Computed values

At the r2SCAN+rVV10 level, B3C2N2F3 (Amm2) shows a V/N of 9.5 Å3/atom.
According to r2SCAN, C$_2$ScTa$_2$ (No. 166) has a V/N of 13.4 Å3/atom.
At the r2SCAN+rVV10 level, Nb2WO7F (Cmmm) shows a density ρ of 6.40 g cm⁻³, an energy relative to competing phases of 14 meV/atom, a cohesion energy of 6.66 eV/atom and an electronic DOS g(E$_F$) of 0.21 per eV per atom.
At the r2SCAN level, NbFeSb (F-43m) (temperature: 300) shows an anisotropy factor κ$_{lat}$(max)/κ$_{lat}$(min) at T = 300 K from the BTE with the r2SCAN meta-GGA of 1.00, a Wigner coherence term as a fraction of the total lattice thermal conductivity at 300 K (r2SCAN, Boltzmann transport) of 0.0 % and a four-phonon scattering rate of heat-carrying phonons normalized to their total rate at 300 K (Boltzmann equation, r2SCAN functional) of 3 %.
At the r2SCAN+rVV10 level, ILa$_2$Ru$_2$ (No. 166) (remark: the magnetic order is undecided) shows a total magnetic moment per atom of 0.26 Bohr magnetons per atom.
At the DD-r2SCANH with spin-orbit coupling level, PbHfO3 (R3m) shows a calculated electronic band gap of 4.44 eV. Experimentally, PbHfO3 (perovskite, Pbam) has a band gap of 3.4 eV (optical measurement).
At the r2SCAN level, Ga$_2$Se$_4$Sr (No. 97) shows a formation energy from the elements of -1.22 eV/atom.
At the r2SCAN level, IrO$_4$Rh (No. 65) shows a hyperbolic bandwidth of 0.00 eV, a CIELAB chroma of 13, a L* value of 54, an a* (redness/greenness) of 8, a CIE 1976 colour parameter b* of -10 and a minimum plasma frequency over polarization directions of 2.98 eV.